Simulation summary

Formula; Symmetry; Case; experiment; Functional; Remark; Result
zinc-blende MgSe; F-43m; Cd substituting for Mg, 1 in 27; -; HSE06; -; "lattice constant a 5.961 Å; mean distance from the doped site to its 4 nearest neighbours 2.650 Å; change in volume per atom 0.346 %"
MgNiIn5; P4/mmm; Ca substituting for Mg, 1 in 4; -; WC; -; substitution energy -1.53 eV
tetragonal Ru2FeCr12; I4/m; -; -; TM; -; "density of states within about 0.4 eV of the Fermi level 1.032 states/eV per atom; spin polarisation near the Fermi level 1.89 %; largest spin moment on one atom 1.983 μB"
Mg5Ga2; C2/c; (001) surface, 4.5 Å film; -; HSE06; -; work function 3.64 eV
orthorhombic Sn3Mg4Sr2Ge; C222; As substitutional on Sn (As_{Sn}) (4-fold site), 1 of 9 replaced; -; r2SCAN; doubtful: it includes the strain energy of another functional's geometry; substitution energy -0.92 eV
HfPdCu; I4mm; (110) surface, 7.1 Å film; -; r2SCAN; -; work function 4.32 eV
monoclinic Zn7Se2Te5; Cm; Br substitutional on Te (Br_{Te}) (site 5 of 5), 1 of 15 replaced; -; LDA; doubtful: it includes the strain energy of another functional's geometry; substitution energy 0.58 eV
trigonal Nb8CN3; P-3m1; neutral C vacancy (V_{C}), calculated in a cell of 48 atoms; -; r2SCAN; -; density of states within about 0.4 eV of the Fermi level 0.486 states/eV per atom
monoclinic Al3Ga2SbP4; Cm; -; -; N12; -; volume 21.2 Å³ per atom
orthorhombic TaTi; Cmmm; (100) facet, film 6.9 angstroms in thickness; -; HSE06; -; calculated band gap 0.00 eV
CsKSb3; Fmmm; Rb substituting for K, 1 in 6; -; OFR2; -; calculated gap between filled and empty levels 0.095 eV
rhombohedral Ti; R-3m; (11-20) facet, film 4.3 angstroms in thickness; Ti (P63/mmc): work function 4.2 eV (photoelectric emission); PBEsol; -; work function 3.44 eV
monoclinic Bi2ZnBa2; C2/c; Sn substitutional on Bi (Sn_{Bi}), 1 of 12 replaced; -; LDA; doubtful: it includes the strain energy of another functional's geometry; substitution energy 0.70 eV
trigonal Zn2TlRbSb2; P-3m1; neutral Rb vacancy (V_{Rb}), calculated in a cell of 24 atoms; -; WC; -; "calculated widest gap near the Fermi level 0.525 eV; calculated gap between filled and empty levels 0.000 eV"
Mg3Zn2; C2/m; -; -; r2SCAN; -; density of states within about 0.4 eV of the Fermi level 0.279 states/eV per atom
CdCl2-type CdBr2; -; 2D sheet, 1 monolayer; -; r2SCAN+D3(BJ); -; cleavage energy 0.19 J/m²
BeZn3Te2S2; Cmm2; -; -; PBEsol; doubtful; hole mass (harmonic mean over directions) 0.310 m_e
Ca3SiO; Imma; Cd substituting for Ca (11-fold site), 4.17% Cd; undoped Ca3SiO (Imma): band gap 0.87 eV (powder, diffuse reflectance); HSE06; -; "calculated widest gap near the Fermi level 0.316 eV; calculated gap between filled and empty levels 0.316 eV"
monoclinic ZnCu3Pt; C2/m; (100) facet, film 8.2 angstroms in thickness; -; HSE06; -; density of states within about 0.2 eV of the Fermi level 0.228 states/eV per atom
Ga6PAs5; Cm; -; -; r2SCAN; -; volume 22.3 Å³ per atom
monoclinic IrScO4; P2_1/c; Pd substitutional on Ir (Pd_{Ir}), 1 of 8 replaced; -; HSE06; -; density of states within about 0.4 eV of the Fermi level 0.261 states/eV per atom
InCrO3; Pnma; (001) surface, 7.7 Å film; -; HISS; not the ground state; electron affinity 3.72 eV
Cr4Cu2CN; Pmm2; -; -; PBEsol; -; highest zone-centre vibration of the computed cell 732.7 cm⁻¹
cubic Al12Re; Im-3; -; a = 7.527 Å (WAl12 type); r2SCAN; -; lattice constant a 7.481 Å